DFT results

Experiment gives CoAsS (Pca21) a volume of 14.51 Å³/atom (diffraction). We ran r2SCAN on orthorhombic CoAsS (cobalt sulfarsenide) [Pmn2_1, orthorhombic] and found that its cell volume per atom is 14.7 Å3/atom.

When CsBiGe2O6 [Pm] is calculated with r2SCAN, the cell volume per atom is 17.6 Å3/atom.

We ran r²SCAN+D4 on orthorhombic LiAuO2H2 [Pccm, orthorhombic] and found that its cell volume per atom is 10.8 Å3/atom.

When K2ZrH6 [P-62m] is calculated with r²SCAN+rVV10, the cell volume per atom is 12.7 Å3/atom.

Experimentally, KIO3 (P1) has a volume of 17.76 Å³/atom (diffraction). We ran r2SCAN on rhombohedral KIO3 (potassium iodate) [R3, rhombohedral] and found that its cell volume per atom is 17.8 Å3/atom.

We ran r2SCAN on orthorhombic AlPdMg [Pnma, orthorhombic] and found that its cell volume per atom is 16.7 Å3/atom.

When orthorhombic Ir2Ti2HfB2 [Cmmm, orthorhombic] is calculated with r2SCAN, the cell volume per atom is 12.9 Å3/atom.

When monoclinic Ca3Se2O6Cl2 [C2/m, monoclinic] is calculated with r2SCAN, the cell volume per atom is 18.4 Å3/atom.

We ran r²SCAN+rVV10 on orthorhombic Cu6LaO [Cmcm, orthorhombic] and found that its cell volume per atom is 14.4 Å3/atom.

We ran r2SCAN on LaSnH [Cmcm] and found that its cell volume per atom is 21.3 Å3/atom.

We ran r2SCAN on monoclinic GeSi2O6 [C2, monoclinic] and found that its cell volume per atom is 12.9 Å3/atom.

When K2Mn2AsP [P4mm] is calculated with r2SCAN, the cell volume per atom is 23.8 Å3/atom.

We ran r2SCAN on Sr2AuO3 [C2/m] and found that its cell volume per atom is 16.2 Å3/atom.

When orthorhombic In4HgNi [Cmmm, orthorhombic] is calculated with PBEsol, the cell volume per atom is 22.5 Å3/atom.

We ran rev-vdW-DF2 on orthorhombic WTaSi4 [Cmmm, orthorhombic] and found that its cell volume per atom is 14.1 Å3/atom.

When orthorhombic PtRe2 [Pnma, orthorhombic] is calculated with r2SCAN, the cell volume per atom is 14.7 Å3/atom.